At the r2SCAN level, a two-dimensional (2D) nanosheet of W2SnS4Se2 shows an a of 3.343 Å, a length of lattice vector b of 17.94 Å and a distance between the outermost atomic planes of 3.443 Å.
According to r2SCAN, RbSr2BiO5 [#71] has an a of 4.233 Å, a length of lattice vector b of 6.322 Å and a c of 11.59 Å.
According to r2SCAN, carbon substituting for nitrogen (site 2 of 4) in Ga6AlN7 [#119] (x_C = 14.3%) has an a of 3.152 Å, a c of 32.16 Å, a mean distance between the dopant and its 4 nearest neighbours of 2.029 Å and a relative change in mean atomic volume of 1.570 %.
According to r2SCAN, tungsten substituting for vanadium in MgV2O4 [#141] (1-in-8 replacement) has an a of 5.935 Å, a c of 8.519 Å, a mean distance between the dopant and its 6 nearest neighbours of 2.013 Å and a relative change in mean atomic volume of 1.972 %.
According to r2SCAN, a two-dimensional (2D) nanosheet of Hf3Ti2Se8Te2 has an a of 3.733 Å, a length of lattice vector b of 16.29 Å and a distance between the outermost atomic planes of 3.430 Å.
At the PBEsol level, Cu substituting for Co in FeCoPtNi [Pmmm] (25% Cu) shows an a of 3.601 Å, a length of lattice vector b of 3.630 Å, a c of 3.669 Å, a mean distance between the dopant and its 12 nearest neighbours of 2.588 Å and a relative change in mean atomic volume of 0.667 %.
At the r2SCAN level, Pb3Sn2SeTe4 [#44] shows an a of 4.515 Å, a length of lattice vector b of 6.403 Å, a c of 22.89 Å, a density of 7.268 g cm⁻³, a mean nearest-neighbour (NN) spacing of 3.083 Å and a smallest interatomic separation of 2.996 Å.
At the HSE06 level, antimony substituting for sulfur (site 3 of 3) in MgCdSSe [#156] (1-in-9 replacement) shows an a of 4.243 Å, a c of 20.39 Å, a mean distance between the dopant and its 4 nearest neighbours of 2.816 Å and a relative change in mean atomic volume of 2.294 %.
According to PBEsol, Ba2Au4Sn3Sb [#21] has an a of 6.790 Å, a length of lattice vector b of 6.815 Å and a c of 11.12 Å.
According to HSE06, Mo substituting for Ta in ScGe2TaO8 [I-4] (1 in 4) has an a of 4.789 Å, a c of 10.35 Å, a mean distance between the dopant and its 8 nearest neighbours of 2.090 Å and a relative change in mean atomic volume of -0.540 %.
At the HSE06 level, CaLaAlS4 [#11] shows an a of 6.589 Å, a length of lattice vector b of 6.654 Å, a c of 7.861 Å, a density of 3.373 g cm⁻³, a mean nearest-neighbour (NN) spacing of 2.392 Å and a conventional unit-cell parameter β of 107.3 °.
At the r2SCAN level, MgNiSn2 [#65] shows an a of 4.596 Å, a length of lattice vector b of 11.92 Å and a c of 3.091 Å.
According to r2SCAN, Zr substituting for Nb in Nb4Mo5 [I4/mmm] (1 in 12) has an a of 9.678 Å, a c of 3.207 Å, a mean distance between the dopant and its 14 nearest neighbours of 3.014 Å and a relative change in mean atomic volume of 0.701 %.
At the PBEsol level, erbium substituting for calcium (6-fold site) in Ca5Ir3O12 [#189] (1-in-10 replacement) shows an a of 9.294 Å, a c of 3.195 Å, a mean distance between the dopant and its 6 nearest neighbours of 2.330 Å and a relative change in mean atomic volume of -0.277 %.
According to PBEsol, MgTi3Co4 [#166] has an a of 4.160 Å and a c of 20.37 Å.
According to r2SCAN, tantalum substituting for cobalt in CsCl-type CoSi (1-in-16 replacement) has an a of 2.792 Å, a mean distance between the dopant and its 8 nearest neighbours of 2.497 Å and a relative change in mean atomic volume of 3.218 %.
At the r2SCAN level, Zn2OS [#122] shows an a of 4.959 Å and a c of 9.901 Å.
According to HSE06, La2Te3 [#70] has an a of 9.317 Å, a length of lattice vector b of 12.96 Å, a c of 27.59 Å, a density of 5.272 g cm⁻³, a mean nearest-neighbour (NN) spacing of 3.216 Å and an average distance from Te to its 4 nearest neighbors of 3.227 Å. In the lab, La2Te3 (Th3P4-defect structure, I-43d) shows a density of 6.6 g/cm³.
According to PBEsol, Co4PtNiAl2 [C2/m] has an a of 8.126 Å, a length of lattice vector b of 3.587 Å and a c of 7.110 Å.
At the r2SCAN level, Sn substituting for In in La2ScInO6 [P21/c] (1 in 4) shows an a of 8.219 Å, a length of lattice vector b of 5.713 Å, a c of 5.887 Å, a mean distance between the dopant and its 6 nearest neighbours of 2.164 Å and a relative change in mean atomic volume of 0.855 %.
According to r2SCAN, Nb4VC5 [C2/m] has an a of 10.39 Å, a length of lattice vector b of 3.129 Å, a c of 7.667 Å, a density of 7.385 g cm⁻³, a mean nearest-neighbour (NN) spacing of 2.171 Å and a conventional unit-cell parameter β of 119.5 °.
According to r2SCAN, bismuth substituting for tin in Ba4LaSn3O12 [#229] (1-in-6 replacement) has an a of 8.553 Å, a mean distance between the dopant and its 6 nearest neighbours of 2.095 Å and a relative change in mean atomic volume of 0.572 %.
At the HSE06 level, KBiSe2 [#160] shows an a of 4.251 Å, a c of 23.59 Å, a density of 5.479 g cm⁻³, a mean nearest-neighbour (NN) spacing of 3.048 Å and a smallest interatomic separation of 2.957 Å.
At the r2SCAN level, Zn substituting for Cd (site 3 of 3) in Cd3AsI3 [Pm] (1 in 12) shows an a of 7.435 Å, a length of lattice vector b of 4.496 Å, a c of 7.809 Å, a mean distance between the dopant and its 2 nearest neighbours of 2.391 Å and a relative change in mean atomic volume of -2.118 %.
At the HSE06 level, nitrogen substituting for oxygen (next to 2 In and 1 Sc) in K2ScInO4 [#10] (1-in-16 replacement) shows an a of 5.703 Å, a length of lattice vector b of 3.264 Å, a c of 6.408 Å, a mean distance between the dopant and its 3 nearest neighbours of 2.222 Å and a relative change in mean atomic volume of 0.875 %.
According to r2SCAN, NbRu3Ge2 [P4/mmm] has an a of 3.005 Å, a c of 9.492 Å, a density of 10.49 g cm⁻³, a mean nearest-neighbour (NN) spacing of 2.607 Å and a smallest interatomic separation of 2.563 Å.
According to r2SCAN, antimony substituting for silicon in Zr3Pd4Ge2Si2 [#12] (1-in-6 replacement) has an a of 7.956 Å, a length of lattice vector b of 13.43 Å, a c of 4.034 Å, a mean distance between the dopant and its 6 nearest neighbours of 2.638 Å and a relative change in mean atomic volume of 2.099 %.
At the r2SCAN level, mercury substituting for boron in Ga2BP3 [#8] (1-in-6 replacement) shows an a of 6.393 Å, a length of lattice vector b of 11.05 Å, a c of 6.413 Å, a mean distance between the dopant and its 4 nearest neighbours of 2.474 Å and a relative change in mean atomic volume of 3.903 %.
According to r2SCAN, tellurium substituting for bromine in Cs2MoBr6 [#225] (1-in-24 replacement) has an a of 10.86 Å, an average distance from the dopant site to its nearest neighbor of 2.509 Å and a relative change in mean atomic volume of 1.338 %.
At the PBEsol level, BaPt2P3 [#14] shows an a of 8.303 Å, a length of lattice vector b of 5.771 Å, a c of 11.58 Å, a density of 7.746 g cm⁻³, a mean nearest-neighbour (NN) spacing of 2.393 Å and a conventional unit-cell parameter β of 106.5 °. Experimentally, it has a = 8.352 Å (X-ray diffraction, on the paper's own axes).
According to PBEsol, iron substituting for platinum in MoPtPdNi [#99] (1-in-8 replacement) has an a of 2.696 Å, a c of 7.510 Å, a mean distance between the dopant and its 12 nearest neighbours of 2.720 Å and a relative change in mean atomic volume of -0.680 %.
At the r2SCAN level, WRh2Cu [I4/mmm] shows an a of 3.883 Å, a c of 7.234 Å, a density of 13.80 g cm⁻³, a mean nearest-neighbour (NN) spacing of 2.653 Å and a smallest interatomic separation of 2.653 Å.